Calculated properties

| Crystal | Space group | Method | V/N [Å3/atom] | measured |
|---|---|---|---|---|
| orthorhombic K2UW2O10 | Pnma | DFT (r2SCAN) | 15.6 | volume 15.20 Å³/atom (diffraction) |
| orthorhombic PdS2 | Pbca | r2SCAN+rVV10 | 19.1 | volume 18.99 Å³/atom (diffraction) |